Simulation summary

Tm2O2Se [#164] by PET-OMat-S (machine-learned potential) → volume per atom 17 Å^3/atom
Ti3AuIn2 [P4/mmm], +3% biaxial strain in the (001) plane by rMS-RPBEl → volume per atom 19 Å^3/atom
Al3GaSbPAs2 [#44], 50% unlike-species pairs, Imm2 ordering by r²SCAN+D3(BJ) → volume per atom 23 Å^3/atom
CuLaO3 [#167], -0.5% (0001) biaxial strain by r2SCAN meta-GGA → volume per atom 11 Å^3/atom; vs experiment: unstrained CuLaO3 (R-3c): volume = 11.54 Å³/atom (diffraction)